According to GGA-PBE, hexagonal NbSn3S8 (P-6m2, No. 187) (on the lattice of NbMo3S8) has a DOS within ~0.4 eV of E_F of 0.416 states/eV per atom.
At the GGA-PBEsol level, ScTiBiAlO6 (R3) (+1.6% biaxial strain in the (0001) plane, other dimensions held) shows a DOS within ~0.2 eV of E_F of 0.272 states/eV per atom, a DOS spin polarization near E_F of 12.99 %, a largest on-site spin moment of 0.186 μB, a strain energy E_s of 6.948 meV atom⁻¹ and an average in-plane stress (σ_xx + σ_yy)/2 (tensile > 0) of 6.383 GPa.
According to GGA-PBE, GaSe (P63/mmc) (+2% biaxial strain in the (11-20) plane) has an a-axis length of 3.882 Å, a c lattice constant of 6.903 Å, a theoretical density of 5.572 g/cc, a mean nearest-neighbour (NN) spacing of 2.807 Å, a shortest Ga–neighbor distance in the first coordination shell of 2.807 Å and a longest Ga bond length in the first coordination shell of 2.830 Å. When unstrained GaSe (hexagonal) is measured, the density is 5.03 g/cm³ (300 K).
According to DFT-LDA, MoSSe (P3m1) (+1.5% biaxial strain in the (0001) plane, other dimensions held) has a calculated bandgap energy of 0.33 eV. Experiment gives MoSSe (P3m1) a band gap of 1.96 eV (film, 1 layer, 13 K, scanning tunnelling spectroscopy).
According to RPBE, orthorhombic InBAsSb (Pmm2, No. 25) (+1% biaxial strain in the (001) plane) has a volume of 24.4 Å^3/atom.
According to PBE+D3(BJ), rhombohedral MgSiO3 (R32, No. 155) (-2.4% uniaxial strain along [1-100]) has a calculated smallest direct gap of 5.123 eV. Experiment gives unstrained MgSiO3 (enstatite, Pbca) a band gap of 8.8 eV (300 K, normal-incidence specular reflectance).
At the PBE+U level, hexagonal Gd3CuSnS7 (P6_3, No. 173) shows a volume of 22.1 Å^3/atom.
According to r²SCAN, fcc Pb has a volume of 30.9 Å^3/atom. When Pb (Fm-3m) is measured, the volume is 30.33 Å³/atom (diffraction).
At the optB86b-vdW level, hexagonal Y2MnCoO6 (P-6m2, No. 187) (remark: not the ground state) shows a total magnetic moment per atom of 0.56 μB/atom.
According to r²SCAN, trigonal WSiGe (P3_212, No. 153) (+1.5% uniaxial strain along [0001], other dimensions held) (remark: doubtful: the gap is so narrow that the bands may be crossed or inverted) has a calculated smallest direct gap of 0.570 eV.
At the rev-vdW-DF2 level, hexagonal B2NP (P-6m2, No. 187) (remark: without LO-TO splitting) shows a maximum zone-center phonon frequency (no LO-TO splitting) of 1332 cm⁻¹.
According to PET-OMAD-S (machine-learned potential), TiSiC2 (Pm) (Pm order with 67% unlike pairs) has a volume of 11.6 Å^3/atom.